DFT results

When unstrained Fe (Im-3m) is measured, the volume is 11.64 Å³/atom (10 K, diffraction). According to LDA, bcc Fe (biaxially strained by +2% in the (110) plane) has an atomic volume of 10.7 Å³ per atom.

At the PET-OMAD-S (machine-learned potential) level, Mo₂GaC MAX phase (P6₃/mmc) shows an atomic volume of 13.0 Å³ per atom.

In experiments on Ta2O5 (Pmmm), the volume is 12.73 Å³/atom (diffraction). According to r²SCAN, Ta2O5 (Pbam) has an atomic volume of 17.3 Å³ per atom.

According to PBEsol, CeFeO₃ (R-3c) (remark: doubtful) has an atomic volume of 10.9 Å³ per atom.

At the PET-OMat-S (machine-learned potential) level, Ba₂AgTl₄Al₃ (P-4m2) shows an atomic volume of 28.6 Å³ per atom.

At the r²SCAN level, Nb₅Cr₂ (R-3m) shows an atomic volume of 16.1 Å³ per atom.

In experiments on As (R-3m), the volume is 21.30 Å³/atom (4 K, diffraction). At the LDA level, As (Pm-3m) shows an atomic volume of 19.2 Å³ per atom.

At the r²SCAN level, NbMo2Si3C6 (P3m1) shows an atomic volume of 11.8 Å³ per atom.

According to PBEsol, In₃GaAl₃As₇ (R3m) has an atomic volume of 25.1 Å³ per atom.

According to PET-OMat-S (machine-learned potential), Zr₃RuSi₃ (C2/m) has an atomic volume of 17.3 Å³ per atom.

Experimentally, UNI (P4/nmm) has a volume of 24.43 Å³/atom (diffraction). According to PBEsol+U+D3(BJ), UNI (P4/nmm) (remark: doubtful: it relaxed to a cell whose proportions differ from the given one's by over 8%) has an atomic volume of 22.8 Å³ per atom.

At the MACE-MPA-0 (machine-learned potential) level, BaPd₂O₄ (P2₁/m) shows an atomic volume of 14.9 Å³ per atom.